compound  space group  case  method  remark  result  observed
TaVSSe$_{3}$  P3m1  lattice parameters set to TaSnSSe$_{3}$ values  rev-vdW-DF2  -  density of electronic states g(E) within roughly 0.2 eV on either side of the Fermi level 0.702 states/eV per atom; degree of spin polarisation around E$_{F}$ 42.93 %; largest local magnetic moment (spin contribution) 1.266 μ_B  -
HfMnPtRh  F$\bar{4}$3m  -  DFT (PBEsol)  -  magnetic moment per atom 1.09 μB per atom  -
ordered Ge$_{0.8125}$Si$_{0.1875}$  R3m  -  DFT (r2SCAN)  -  V/N 22.3 Å³/atom  -
CuHg$_{2}$GaSe$_{4}$  Ama2  -  hybrid DFT (HSE06)  -  computed energy gap 0.37 eV  -
Sr3Ir  P6322  -  MACE-MPA-0 (machine-learned potential)  -  formation energy from the elements -0.16 eV atom⁻¹  -
Mn$_{2}$CoPt$_{2}$Pd$_{3}$  Amm2  20 GPa  MS-B86bl  -  magnetic moment per atom 1.33 μB per atom  -
CuGe$_{2}$P$_{3}$  Imm2  -  DFT (PBEsol)  -  bulk modulus 89 GPa  CuGe2P3 (alloy, F-43m): bulk modulus 86.7 GPa
Sr$_{5}$Bi$_{2}$OSe  P4/mmm  -  DFT (PBEsol)  -  bulk modulus 42 GPa  -
ScCo$_{2}$Al$_{5}$  I4/mmm  -  PET-OMat-S (machine-learned potential)  -  lowest Γ-point phonon frequency excluding acoustic modes (imaginary reported as negative) 170.3 cm^-1  -
palladium monosulfide  P6$_{3}$/mmc  -  BEEF-vdW  doubtful: the cell is unstable against strain in DFT  stiffness matrix element C11 110.6 GPa; stiffness matrix element C12 124.4 GPa; stiffness matrix element C13 91.38 GPa; stiffness matrix element C33 175.9 GPa; stiffness matrix element C44 -0.63 GPa  -
Ca2Pd2Al  Fdd2  -  PET-OMat-S (machine-learned potential)  -  bulk modulus 56 GPa  -
BaSc$_{4}$Ga$_{5}$  P4/mmm  -  DFT (r2SCAN)  -  lattice parameter a 3.484 angstrom; c 17.31 angstrom; mass density 5.259 g/cc; average nearest-neighbor distance ⟨d$_{NN}$⟩ 2.957 angstrom  -
CS2  Pbcn  -  r²SCAN+D3(BJ)  doubtful  electron band mass 1.38 mₑ  -
GdNiO2  P4/mmm  -  DFT (r2SCAN)  -  V/N 11.9 Å³/atom  -
Ba$_{2}$Mg$_{2}$AgAu$_{3}$Zn$_{2}$  C2  -  MACE-MPA-0 (machine-learned potential)  -  lowest Γ-point phonon frequency excluding acoustic modes (imaginary reported as negative) 17.06 cm^-1  -
RuTeCl  P$\bar{1}$  P$\bar{1}$ ordering, 62% unlike pairs  optB88-vdW  doubtful: it includes the strain energy of another functional's geometry  total energy with respect to the C2/m-ordered phase -1.228 meV/atom  -